Simulation summary

Y3TiO6 in P-62m
functional: MACE-MPA-0 (machine-learned potential)
volume: 18 A^3/atom

lead-tin yellow type I (Pb2SnO4) in P42/mbc
functional: PBE
volume: 18 A^3/atom

SnHfO3 in R-3, +1.5% (0001) biaxial strain
functional: rev-vdW-DF2
volume: 17 A^3/atom

CdTiO3 in R-3c
functional: SevenNet-0 (machine-learned potential)
volume: 11 A^3/atom
lab value: CdTiO3 (Pna21): volume 11.03 Å³/atom (diffraction)

Bi2CoNiO6 in P4mm
functional: rev-vdW-DF2
volume: 12 A^3/atom

MgZn3S4 in Pm-3m, at 10 GPa
functional: SevenNet-0 (machine-learned potential)
volume: 15 A^3/atom

Mn2IrPd in P4/mmm
functional: r2SCAN
volume: 14 A^3/atom

Ag5BiS4 in Cmc21
functional: PBEsol
volume: 20 A^3/atom

La3ScGe3 in P-6m2, at 1.5 GPa
functional: PBE
volume: 28 A^3/atom

SiO2 in C2
functional: Vashishta (force field)
volume: 17 A^3/atom
lab value: SiO2 (P3121): volume 12.58 Å³/atom (diffraction)

Pb2HfTiO6 in Fm-3m, +1.5% biaxial strain in the (001) plane
functional: SevenNet-l3i5 (machine-learned potential)
volume: 14 A^3/atom

rhombohedral Sb, +1.5% (0001) biaxial strain
functional: LDA
volume: 29 A^3/atom
lab value: unstrained Sb (R-3m): volume 30.21 Å³/atom (299 K, diffraction)

MoW3S8 in Imm2, -1% (010) biaxial strain
functional: GFN1-xTB (tight binding)
volume: 17 A^3/atom

PbZnSeTe in R3m
functional: PBE
volume: 34 A^3/atom

Zn2CrMn2O8 in Pmn21
functional: PBE+U
volume: 11 A^3/atom

Na2CuClBr2 in P3m1
functional: PBEsol
volume: 22 A^3/atom